{"compound": "Al3 C7 Zr5", "space_group": "#156", "method": "r2SCAN", "bulk modulus [GPa]": 209}
{"compound": "Au1 Cu2 Na3 O6", "space_group": "#12", "method": "r²SCAN+U", "bulk modulus [GPa]": 74}
{"compound": "F1 O3 Ti1 Y1", "space_group": "#12", "method": "r2SCAN", "shear modulus [GPa]": 43, "Young's modulus [GPa]": 111}
{"compound": "LiTaI6", "space_group": "R-3", "system": "temperature: 900, bands: hse06, carriers: holes, doping: 19", "method": "AMSET without the carriers' screening of phonons (r²SCAN's bands fitted to HSE06's, with spin-orbit coupling)", "mobility of holes at 900 K by AMSET [cm²/(V s)]": 4, "mobility of holes at 900 K by AMSET along the second-best axis [cm²/(V s)]": 3, "share of polar phonons in the pure crystal's scattering of holes at 900 K [%]": 97, "rate at which polar phonons scatter holes in the pure crystal at 900 K [per ps]": 518.0, "mobility with 10¹⁹ holes per cm³ at 900 K by AMSET [cm²/(V s)]": 4, "conductivity with 10¹⁹ holes per cm³ at 900 K by AMSET [S/cm]": 7}
{"compound": "O4 Ta1 V1", "space_group": "#65", "method": "r²SCAN+U", "shear modulus [GPa]": 100, "Young's modulus [GPa]": 260}
{"compound": "Ca2Ir2In", "space_group": "Immm", "method": "PBEsol", "net magnetic moment [μB/atom]": 0.0}
{"compound": "Be2 Ge2 Hf2 Ta1", "space_group": "#71", "method": "r2SCAN", "shear modulus [GPa]": 117, "Young's modulus [GPa]": 282}
{"compound": "Cl9 Er2 Rb3", "space_group": "#164", "method": "r²SCAN+rVV10", "formation energy [eV/atom]": -2.6}
{"compound": "3R-tantalum(IV) sulfide", "experimental value": "TaS2 (P63/mmc): plasma energy 2.98 eV (single crystal, in the basal plane, in-plane reflectivity)", "method": "r²SCAN, from the optical spectrum", "plasma energy of the free electrons [eV]": 2.99}
{"compound": "Hf7TiO16", "space_group": "P-4m2", "method": "r2SCAN", "formation energy [eV/atom]": -3.7}
{"compound": "B2 Hf2 N2 Sc1", "space_group": "#166", "method": "optB86b-vdW", "density [g/cm³]": 9.95, "energy above competing phases [meV/atom]": 27, "states at Fermi level [per eV per atom]": 0.14}
{"compound": "B1 Os3 Pa1", "space_group": "#221", "method": "r²SCAN+rVV10", "formation energy [eV/atom]": -0.4}
{"compound": "Lu3 Sb1 Te2", "space_group": "#164", "method": "r2SCAN", "root-mean-square Fermi velocity [10⁵ m/s]": 5.37, "plasma frequency along a [eV]": 3.62, "plasma frequency along b [eV]": 3.62, "plasma frequency along c [eV]": 2.50}
{"compound": "Ge3 La4", "space_group": "#220", "method": "r2SCAN", "shear modulus [GPa]": 30, "Young's modulus [GPa]": 76}
{"compound": "Si3Te2O12", "space_group": "R-3", "system": "(0001) surface", "method": "r2SCAN", "ionization energy [eV]": 7.4}
{"compound": "Mo5Ge2As2", "space_group": "C2/m", "method": "linear response in r²SCAN", "electron-phonon coupling λ in r2SCAN": 0.25}
{"compound": "V2MnCo2NiSb3", "space_group": "Imm2", "method": "r2SCAN", "density [g/cm³]": 7.82, "energy above competing phases [meV/atom]": 28, "cohesive energy [eV/atom]": 4.07, "states at Fermi level [per eV per atom]": 0.32}
{"compound": "Ru4 Sn6 Te6 Th1", "space_group": "#148", "method": "PBEsol", "volume [Å³/atom]": 24}
{"compound": "NiAs-type PtBi", "space_group": "P63/mmc", "system": "(10-10) surface", "method": "r2SCAN", "work function [eV]": 4.2}
{"compound": "Pb1 Rb1 Sb9 Sr10", "space_group": "#45", "method": "r²SCAN+rVV10", "density [g/cm³]": 5.19, "energy above competing phases [meV/atom]": 5, "cohesive energy [eV/atom]": 3.44}
{"compound": "O6 Ti1 W1 Zn1", "space_group": "#143", "method": "HSE06, of the electrons alone, at long wavelengths", "birefringence": 0.364, "refractive index": 2.160}
{"compound": "Cu1 Ga1 S4 Zn2", "space_group": "#121", "method": "r2SCAN", "bulk modulus [GPa]": 82}
{"compound": "K4 Pd2 Po1 S1 Se2", "space_group": "#25", "system": "(010) surface", "method": "r²SCAN+rVV10", "surface energy [J/m2]": 0.7}
{"compound": "Ag2 Cu1 Sb1 Te4", "space_group": "#121", "method": "r²SCAN+rVV10", "volume [Å³/atom]": 31}